InGaAlAs3 [Imm2]
functional: HSE06@PBE
calculated widest DOS gap near the Fermi level EF: 1.348 eV
calculated electronic gap between occupied and empty levels: 1.348 eV

LaYH6O6 [P-6, No. 174], Li_i[0] defect, supercell of 28 atoms
functional: DFT-PBE
calculated widest DOS gap near the Fermi level EF: 2.915 eV
calculated electronic gap between occupied and empty levels: 0.239 eV

B2AlAsSb2 [P3m1, No. 156], Sn_Sb defect (4-fold site), 1/8 substitution
functional: DFT-PBEsol
calculated widest DOS gap near the Fermi level EF: 0.251 eV
calculated electronic gap between occupied and empty levels: 0.000 eV

RbKBrI [P4/mmm, No. 123]
functional: PW91
calculated widest DOS gap near the Fermi level EF: 4.021 eV
calculated electronic gap between occupied and empty levels: 4.021 eV

Ge2Si3 [Imm2, No. 44]
functional: DFT-r2SCAN
calculated widest DOS gap near the Fermi level EF: 0.590 eV
calculated electronic gap between occupied and empty levels: 0.590 eV

thallium tetrafluoroaluminate (TlAlF4) [I4/mcm, No. 140], Ge_Al defect, 1/4 substitution
functional: HSE06@PBE
calculated widest DOS gap near the Fermi level EF: 2.793 eV
calculated electronic gap between occupied and empty levels: 1.376 eV
net spin magnetic moment per cell: 1 Bohr magnetons
maximum spin magnetic moment on a single atom: 0.303 Bohr magnetons

stishovite (SiO2) [P42/mnm]
functional: PBE+D3(BJ)
calculated widest DOS gap near the Fermi level EF: 5.128 eV
calculated electronic gap between occupied and empty levels: 5.128 eV
observed: optical gap = 8.75 eV (single crystal, 290 K, optical absorption threshold)

CdZnO2 [P3m1], neutral Cd vacancy, 36-atom cell
functional: PBEsol+D3(BJ)
remark: doubtful: the moment doesn't fit the electron count, so bands are partly filled on this k-mesh
calculated widest DOS gap near the Fermi level EF: 0.208 eV
calculated electronic gap between occupied and empty levels: 0.000 eV

Cd3MgS2Se2 [Cmm2, No. 35], Cd_i[0] defect, supercell of 32 atoms
functional: HSE06@PBE
calculated widest DOS gap near the Fermi level EF: 1.323 eV
calculated electronic gap between occupied and empty levels: 1.144 eV

Zr4S2Se3Te3 [P3m1, No. 156], Vac_Zr[0] defect (site 1 of 4), supercell of 48 atoms
functional: PBE0
calculated widest DOS gap near the Fermi level EF: 1.007 eV
calculated electronic gap between occupied and empty levels: 1.007 eV

Ga2CS [R3m, No. 160], Ge_Ga defect (3-fold site), 1/14 substitution
functional: rSCAN
calculated widest DOS gap near the Fermi level EF: 1.212 eV
calculated electronic gap between occupied and empty levels: 0.000 eV

MgZn2O3 [Pmm2, No. 25]
functional: DFT-HSE06
calculated widest DOS gap near the Fermi level EF: 3.062 eV
calculated electronic gap between occupied and empty levels: 3.062 eV
observed: MgZn2O3 (alloy, P63mc): band gap = 3.99 eV (film, optical transmission)

cubic boron phosphide, S_P defect, 1/27 substitution
functional: PW91
calculated widest DOS gap near the Fermi level EF: 1.188 eV
calculated electronic gap between occupied and empty levels: 0.000 eV
observed: undoped BP (F-43m): band gap = 2.0 eV (300 K)

HfTiS2Se2, Cl substituting for S in a sheet, 1 in 12
functional: DFT-r2SCAN
calculated widest DOS gap near the Fermi level EF: 0.529 eV
calculated electronic gap between occupied and empty levels: 0.000 eV

cesium triiodide (CsI3) [Pnma, No. 62], Se_I defect (4-fold site), 1/24 substitution
functional: HSE06@PBE
calculated widest DOS gap near the Fermi level EF: 1.293 eV
calculated electronic gap between occupied and empty levels: 0.882 eV
net spin magnetic moment per cell: 1 Bohr magnetons
maximum spin magnetic moment on a single atom: 0.147 Bohr magnetons
observed: undoped CsI3 (Pnma): band gap = 1.79 eV (single crystal)

PZT 50/50 (Pb2ZrTiO6) [Pmm2, No. 25], Vac_O[0] defect (next to 2 Zr), supercell of 30 atoms
functional: DFT-PBE
calculated widest DOS gap near the Fermi level EF: 1.370 eV
calculated electronic gap between occupied and empty levels: 0.666 eV

Zn2SSe [P-4m2, No. 115], Vac_S[0] defect, supercell of 32 atoms
functional: HSE06@PBE
calculated widest DOS gap near the Fermi level EF: 2.794 eV
calculated electronic gap between occupied and empty levels: 2.794 eV

WSSe, Vac_S[0] defect in a sheet, supercell of 36 atoms
functional: HSEsol
calculated widest DOS gap near the Fermi level EF: 1.879 eV
calculated electronic gap between occupied and empty levels: 1.879 eV

MoSeTe [P-6m2], W substituting for Mo (next to 6 Se), 1 in 8
functional: HSE06@PBE
calculated widest DOS gap near the Fermi level EF: 0.988 eV
calculated electronic gap between occupied and empty levels: 0.988 eV

NaLiNb2O6 [R3, No. 146], Ta_Nb defect (site 2 of 2), 1/8 substitution
functional: HSE06@PBE
calculated widest DOS gap near the Fermi level EF: 5.125 eV
calculated electronic gap between occupied and empty levels: 5.125 eV

Ga3Al2N5 [I-4m2, No. 119], Zn_Al defect, doped with 10% zinc
functional: DFT-HSE06
calculated widest DOS gap near the Fermi level EF: 3.290 eV
calculated electronic gap between occupied and empty levels: 0.000 eV
net spin magnetic moment per cell: 0.995 Bohr magnetons
maximum spin magnetic moment on a single atom: 0.122 Bohr magnetons
observed: Al0.4Ga0.6N (alloy, wurtzite, P63mc): band gap = 4.22 eV (film, 295 K, optical transmission)

HfZrGe2O8 [I-4m2, No. 119]
functional: DFT-PBE
calculated widest DOS gap near the Fermi level EF: 4.359 eV
calculated electronic gap between occupied and empty levels: 4.359 eV

zirconium titanate (ZrTiO4) [Pnc2, No. 30], Hf_Zr defect, 1/4 substitution
functional: rSCAN
calculated widest DOS gap near the Fermi level EF: 3.545 eV
calculated electronic gap between occupied and empty levels: 3.545 eV
observed: undoped ZrTiO4 (alloy, Pbcn): band gap = 3.65 eV (diffuse reflectance at room temperature)

tetragonal gamma-lithium aluminate, Al_i[0] defect, supercell of 32 atoms
functional: HSE06@PBE
remark: doubtful
calculated widest DOS gap near the Fermi level EF: 2.062 eV

In2GaAlO6 [R3], neutral Al-on-Ga antisite, 40-atom cell
functional: HSE06@PBE
calculated widest DOS gap near the Fermi level EF: 3.499 eV
calculated electronic gap between occupied and empty levels: 3.499 eV

GeSi9 [R3m]
functional: DFT-PBE
calculated widest DOS gap near the Fermi level EF: 0.573 eV
calculated electronic gap between occupied and empty levels: 0.573 eV

pyrite-type germanium dioxide, O_i[0] defect, supercell of 24 atoms
functional: DFT-HSE06
calculated widest DOS gap near the Fermi level EF: 2.567 eV
calculated electronic gap between occupied and empty levels: 2.567 eV
observed: undoped GeO2 (amorphous): optical gap = 5.63 eV

ScInGeSiO7 [P1, No. 1], Vac_O[0] defect (site 5 of 7), supercell of 33 atoms
functional: DFT-PBEsol
calculated widest DOS gap near the Fermi level EF: 3.023 eV
calculated electronic gap between occupied and empty levels: 3.023 eV

MgZn5S6 [Cm, No. 8]
functional: DFT-HSE06
calculated widest DOS gap near the Fermi level EF: 3.494 eV
calculated electronic gap between occupied and empty levels: 3.494 eV

GeSiO4 [P21, No. 4]
functional: mBJ
calculated widest DOS gap near the Fermi level EF: 6.826 eV
calculated electronic gap between occupied and empty levels: 6.826 eV

Rb2Zr3OF12 [R-3m], K substituting for Rb (site 3 of 3), 1 in 4
functional: PBE0@PBE
calculated widest DOS gap near the Fermi level EF: 8.801 eV
calculated electronic gap between occupied and empty levels: 8.801 eV

Ga3PAs2 [P3m1, No. 156], O_i[0] defect, -0.75% equibiaxial strain in (0001) ∥ cubic {111}, supercell size: 24 atoms
functional: HSE06@PBE
calculated widest DOS gap near the Fermi level EF: 1.396 eV
calculated electronic gap between occupied and empty levels: 1.396 eV